Formula & Symmetry & Case & Method & Remark & Result & measured \\
\hline
Ga4C & R-3m, No. 166 & biaxially strained by +1% in the (0001) plane, cell otherwise fixed & PBEsol & - & calculated band gap 0.00 eV & - \\
ZrTi3O8 & P1 & - & MS2 & doubtful: it includes the strain energy of another functional's geometry & formation energy -3.31 eV per atom & - \\
hexagonal diamond Si & P6_3/mmc, No. 194 & under biaxial strain of +3.6% in the (0001) plane & SevenNet-0 (machine-learned potential) & - & volume 21.5 Å³ per atom & unstrained Si (Fd-3m): volume 20.02 Å³/atom (diffraction) \\
delta′-NbN & P63/mmc & - & PET-MAD-S 1.6 (machine-learned potential) & - & volume 10.7 Å³ per atom & volume 10.55 Å³/atom (diffraction) \\
tetragonal CsO2 & - & at 6 gigapascals & LDA & without LO-TO splitting & highest zone-center phonon 1219 cm⁻¹ & CsO2 (I4/mmm) at ambient pressure: highest zone-centre phonon 1134 cm⁻¹ (powder, 295 K, Raman) \\
rock-salt SrSe & - & - & HSE06 & - & calculated smallest direct gap 3.688 eV & smallest direct gap 4.47 eV (NaCl structure, 2 K, at X) \\
RbKMn4As4 & Cmmm, No. 65 & - & PBE & - & formation energy -0.35 eV per atom & - \\
AuIn4 & Ccce, No. 68 & - & PET-MAD-S 1.6 (machine-learned potential) & - & volume 24.6 Å³ per atom & - \\